With CHGNet 0.3.0 (machine-learned potential), we obtain for Cr3Si-type PtV3 (uniaxial strain ∥ [110]: -1.5%) a mean atomic volume of 13.9 Å³ per atom. In experiments on unstrained PtV3 (Pm-3n), the volume is 13.89 Å³/atom (diffraction). Calculations on HfIn4Ta (P4/mmm) ((001)-plane biaxial strain: -1%) with PBEsol yield a mean atomic volume of 21.5 Å³ per atom.